According to r²SCAN, B2 YZn (Pm-3m) (+1% biaxial strain in the (001) plane) has a room-temperature resistivity of 40.0 μΩ·cm. Measurements on unstrained YZn (β' (ordered beta-brass type), Pm-3m) find a resistivity of 30 μΩ cm (single crystal, 298 K, approximate value).
According to r²SCAN, Nb2W2CN (P4mm) has a room-temperature resistivity of 23.3 μΩ·cm.
According to r²SCAN, ordered Hf0.5Ti0.5N (P-6m2) has a room-temperature resistivity of 24.3 μΩ·cm.
At the PBEsol level, titanium(III) nitride (TiN) (+1% isotropic strain within the (110) plane) shows a room-temperature resistivity of 15.3 μΩ·cm. As measured, unstrained TiN (NaCl type, Fm-3m) has a resistivity of 22 μΩ cm.
At the r²SCAN level, AlB2-type hafnium diboride (P6/mmm) (pressure: 5 GPa) shows a room-temperature resistivity of 4.6 μΩ·cm. Experiment gives HfB2 (P6/mmm) at ambient pressure a resistivity of 10 μΩ cm.
According to PBEsol, body-centered cubic vanadium metal (pressure: 4 GPa) (remark: doubtful) has a room-temperature resistivity of 24.2 μΩ·cm. Experiment gives V (bcc, Im-3m) at ambient pressure a resistivity of 20 μΩ cm (300 K).
At the PBEsol level, IrRhAl2 (P4/mmm) (periodic 1/1 multilayer) shows a room-temperature resistivity of 5.6 μΩ·cm.
According to PBEsol, B2 RuAl (Pm-3m) (+3% shear strain between [110] and [001]) has a room-temperature resistivity of 6.8 μΩ·cm. When unstrained RuAl (Pm-3m) is measured, the resistivity is 14.3 μΩ cm (polycrystal, 300 K, van der Pauw).